When trigonal AsSbSe<sub>3</sub> in P3<sub>1</sub>, #144 is calculated with HSE06, the calculated band gap is 0.98 eV.
We ran r²SCAN+rVV10 on triclinic CCl<sub>6</sub>Ho in P-1, #2 (remark: 4f levels left out) and found that its calculated band gap is 4.05 eV.
When orthorhombic Cs4SrCdTe4 in I222 is calculated with r²SCAN+rVV10, the calculated band gap is 2.42 eV.
We ran HSE06 on AlVO4-type aluminum phosphate and found that its calculated band gap is 7.70 eV. When AlPO4 (phase not stated) is measured, the optical gap is 8.1 eV.
When monoclinic yttrium tantalum sulfide Y<sub>2</sub>TaS<sub>5</sub> in C2/m, #12 is calculated with r²SCAN+rVV10, the calculated band gap is 0.00 eV.
When tetragonal Zr-Co-Zn compound Zr<sub>3</sub>CoZn in P4/mmm, #123 is calculated with r²SCAN, the calculated band gap is 0.00 eV.
When orthorhombic ordered Ga<sub>0.5</sub>Al<sub>1.5</sub>O<sub>3</sub> in Pna2<sub>1</sub>, #33 (no spin) is calculated with r²SCAN, the calculated band gap is 5.02 eV. When Ga0.5Al1.5O3 (alloy, R-3c) is measured, the band gap is 7.88 eV (film, XPS energy-loss onset).
We ran HSE06 on triclinic B<sub>46</sub>C<sub>13</sub> in P1, #1 and found that its calculated band gap is 3.90 eV.
We ran r²SCAN on tetragonal Fe<sub>4</sub>Ni<sub>2</sub>Sc<sub>2</sub>Si<sub>6</sub>Y in I4/mmm, #139 and found that its calculated band gap is 0.00 eV.
When monoclinic Ca<sub>2</sub>F<sub>12</sub>Li<sub>2</sub>NdY in C2, #5 is calculated with r²SCAN0 (remark: 4f levels left out), the calculated band gap is 10.59 eV.
We ran r²SCAN on orthorhombic Br<sub>2</sub>SeSi in Pna2<sub>1</sub>, #33 and found that its calculated band gap is 3.97 eV.
We ran r²SCAN on Rb3YNb2O8 in P-3m1 and found that its calculated band gap is 4.87 eV.
When orthorhombic thulium manganese boride TmMnB<sub>4</sub> in Pbam, #55 is calculated with r²SCAN (remark: 4f levels left out), the calculated band gap is 0.00 eV.
We ran r²SCAN on K3CuSb2 in P21 (no spin) and found that its calculated band gap is 1.03 eV.
When triclinic N<sub>2</sub>O<sub>7</sub>Ru in P-1, #2 is calculated with r²SCAN+rVV10, the calculated band gap is 0.69 eV.
When CaZnMnN2 in P3m1 is calculated with HSE06, the calculated band gap is 1.65 eV.
We ran r²SCAN on orthorhombic indium zirconium titanium nitride InZr<sub>2</sub>TiN<sub>5</sub> in Pnma, #62 and found that its calculated band gap is 1.52 eV.
We ran HSE06 on Na6Cd2O2(O2)3 in P-6m2 and found that its calculated band gap is 1.83 eV.
When InS in P63/mmc is calculated with r²SCAN+rVV10, the calculated band gap is 1.25 eV. When InS (Pnnm) is measured, the band gap is 1.9 eV (single crystal, 300 K, optical measurements).
When orthorhombic Mn-Fe-Ir compound MnFeIr in Cmcm, #63 is calculated with r²SCAN, the calculated band gap is 0.00 eV.
When Rb2PaNbS6 in Fm-3m is calculated with HSEsol, the calculated band gap is 0.47 eV.
We ran r²SCAN on monoclinic Ca-Cr-Bi compound CaCr<sub>2</sub>Bi<sub>2</sub> in P2<sub>1</sub>/m, #11 and found that its calculated band gap is 0.00 eV.
When CsBaSi2NH6F22 in P1 is calculated with HSE06, the calculated band gap is 6.78 eV.
When orthorhombic BNPa in Cmcm, #63 is calculated with r²SCAN, the calculated band gap is 0.00 eV.